compound; space group; case; theory; calculated minimum direct energy gap [eV]; observed
double perovskite LiLa2NbO6; -; +1% biaxial strain in the (001) plane, other dimensions held; HSE06; 5.160; -
KBiSe2; R3m; at 6 GPa; DD-RSH-CAM; 2.110; KBiSe2 (alloy, Fm-3m) at ambient pressure: band gap = 0.84 eV (diffuse reflectance)
LiGaSi; P6_3/mmc; -; rSCAN; 0.758; -
BaSrLa4Cd2O10; I422; on the lattice of BaSrLa4Zn2O10; HISS; 5.043; -
RbGaIn2Cl6; R3; -; PBEsol; 2.748; -
Cs2AuAs; Cmcm; at 4 GPa; r2SCAN; 1.008; -
BaTiAs2O8; P-3; -; r2SCAN; 3.470; -
Mg4HgZnTe6; P3m1; on the lattice of Cd4HgZnTe6; B3LYP; 1.534; -